{"compound": "caesium magnesium bromide", "space_group": "P6₃/mmc, #194", "method": "HSE06 hybrid DFT", "computed electronic band gap [eV]": 5.47}
{"compound": "BaNdEuNbO₆", "space_group": "P-1, #2", "method": "HSE06 hybrid DFT", "remark": "4f levels left out", "computed electronic band gap [eV]": 1.70}
{"compound": "SrCu2GeSe4", "space_group": "Ama2", "method": "an optimally tuned hybrid with spin-orbit coupling", "computed electronic band gap [eV]": 2.09}
{"compound": "orthorhombic SrPbO3", "space_group": "Pnma", "method": "HSE06 hybrid DFT", "computed electronic band gap [eV]": 1.41, "experiment": "band gap 1.76 eV (optical)"}
{"compound": "Sr3Cu2Sc2O5S2", "space_group": "I4/mmm", "method": "HSE06 hybrid DFT", "computed electronic band gap [eV]": 3.11, "experiment": "optical gap 3.1 eV (polycrystal, direct, bulk sample)"}
{"compound": "Rb2Te3", "space_group": "Pnma", "method": "HSE06 hybrid DFT", "computed electronic band gap [eV]": 1.38}
{"compound": "barium tellurite", "space_group": "P2₁/m, #11", "method": "HSE06 hybrid DFT", "computed electronic band gap [eV]": 3.90, "experiment": "band gap 3.7 eV (powder, diffuse reflectance)"}
{"compound": "mercuric tungstate", "space_group": "C2/c, #15", "method": "HSE06 hybrid DFT", "computed electronic band gap [eV]": 3.90}
{"compound": "Ca₂ZnP₂", "space_group": "Cmc2₁, #36", "method": "DD-RSH-CAM with spin-orbit coupling", "computed electronic band gap [eV]": 1.86}
{"compound": "Cu₂CdSiTe₂S₂", "space_group": "C2, #5", "method": "an optimally tuned hybrid with spin-orbit coupling", "computed electronic band gap [eV]": 1.72}
{"compound": "Tl2CdGeTe4", "space_group": "I-42m", "method": "HSEsol", "computed electronic band gap [eV]": 0.60}
{"compound": "GeTeS", "space_group": "P2₁/c, #14", "method": "r2SCAN+rVV10", "computed electronic band gap [eV]": 1.32}